First-principles data

Within r2SCAN, CeOs2B2 [Fddd] is found to have a V/N of 14.9 A^3/atom.
Within r2SCAN, F6MnU [R-3] is found to have a V/N of 18.4 A^3/atom.
Within HSEsol, KInTe2 [I4/mcm] is found to have a V/N of 33.5 A^3/atom. Experiment gives it a volume of 33.53 Å³/atom (diffraction).
Within r2SCAN+U, CsMo3O9 [C2/m] is found to have a V/N of 15.6 A^3/atom. As measured, it has a volume of 15.06 Å³/atom (diffraction).
SrSm2BeO5 [C2221] was studied in HSE06, where its V/N equals 12.3 A^3/atom.
Within r2SCAN, B6Lu2Y [P6/mmm] is found to have a V/N of 11.4 A^3/atom.
Mn9O8Br2 [P-4m2] was studied in r2SCAN+U, where its V/N equals 15.5 A^3/atom.
Cu3KTe2 [C2/m] was studied in PBE, where its V/N equals 24.2 A^3/atom. Experiment gives Cu3KTe2 (C2/m) a volume of 23.66 Å³/atom (diffraction).
Within r2SCAN, Ba2BeIrO6 [P-3m1] is found to have a V/N of 13.6 A^3/atom.
Within r2SCAN+U, CoF3 (cobaltic fluoride) [Immm] is found to have a V/N of 12.6 A^3/atom. Experimentally, CoF3 (R-3c) has a volume of 12.09 Å³/atom (diffraction).
Within PBE, F6NaRb2Rh [Fm-3m] is found to have a V/N of 16.2 A^3/atom. Experimentally, it has a volume of 15.31 Å³/atom (diffraction).
Within r2SCAN+U+rVV10, FeCl2 (iron dichloride) [C2/m] is found to have a V/N of 21.6 A^3/atom. Experiment gives FeCl2 (R-3m) a volume of 21.91 Å³/atom (diffraction).